Simulation summary

NaNiSi2O6 in C2/c
functional: DFT-r2SCAN
volume: 10.1 Å³/atom

Zr9Ga2C6 in P2/m
functional: DFT-r2SCAN
volume: 15.7 Å³/atom

HfNb3S2 in Pmma
functional: r2SCAN+rVV10
volume: 17.7 Å³/atom

Ca2FeScO5 in Pmc21
functional: r2SCAN+U
volume: 13.5 Å³/atom

Fe2Co13 in P-1
functional: DFT-r2SCAN
volume: 10.9 Å³/atom

Na2Mg2Zr8Cd3N4 in P-3m1
functional: DFT-r2SCAN
volume: 19.4 Å³/atom

CaMnSi2O6 in C2/c
functional: r2SCAN+U
volume: 11.6 Å³/atom
experiment: volume 11.65 Å³/atom (diffraction)

La2S3 in Pnma
functional: r2SCAN+rVV10
volume: 24.9 Å³/atom
experiment: volume 25.78 Å³/atom (diffraction)